{"compound": "Ba2LuSi2O2S4F3", "space_group": "P4/mmm", "method": "an estimate of Ce³⁺'s light (r2SCAN+U ΔSCF and a learned potential's force constants, scaled to measurement)", "estimated energy of Ce³⁺'s 5d-4f emission [eV]": 2.47}
{"compound": "SrCaSiO4 (strontium calcium orthosilicate)", "space_group": "Pnma", "method": "an estimate of Ce³⁺'s light (PBEsol ΔSCF and a learned potential's force constants, scaled to measurement)", "estimated energy of Ce³⁺'s 5d-4f emission [eV]": 2.75}
{"compound": "YAl3Se6", "space_group": "P-31c", "method": "an estimate of Ce³⁺'s light (r2SCAN+U ΔSCF and a learned potential's force constants, scaled to measurement)", "estimated energy of Ce³⁺'s 5d-4f emission [eV]": 2.75}
{"compound": "CaHf(PO4)2", "space_group": "C2/m", "method": "an estimate of Ce³⁺'s light (r2SCAN+U ΔSCF and a learned potential's force constants, scaled to measurement)", "estimated energy of Ce³⁺'s 5d-4f emission [eV]": 3.96}
{"compound": "Ba3Si2O5Br4", "space_group": "P4212", "system": "site: Ba1", "method": "an estimate of Ce³⁺'s light (PBEsol ΔSCF and a learned potential's force constants, scaled to measurement)", "remark": "in a strongly distorted host", "estimated energy of Ce³⁺'s 5d-4f emission [eV]": 3.25}
{"compound": "BaLaNaO5Si", "space_group": "Ima2", "method": "an estimate of Ce³⁺'s light (r2SCAN+U ΔSCF and a learned potential's force constants, scaled to measurement)", "estimated energy of Ce³⁺'s 5d-4f emission [eV]": 2.31}
{"compound": "Ba2P2Se6 (barium hexaselenodiphosphate(IV))", "space_group": "P21/c", "method": "an estimate of Ce³⁺'s light (r2SCAN+U ΔSCF and a learned potential's force constants, scaled to measurement)", "estimated energy of Ce³⁺'s 5d-4f emission [eV]": 2.80}
{"compound": "Cs3I9Y2", "space_group": "P63/mmc", "method": "an estimate of Ce³⁺'s light (PBEsol ΔSCF and a learned potential's force constants, scaled to measurement)", "estimated energy of Ce³⁺'s 5d-4f emission [eV]": 2.83}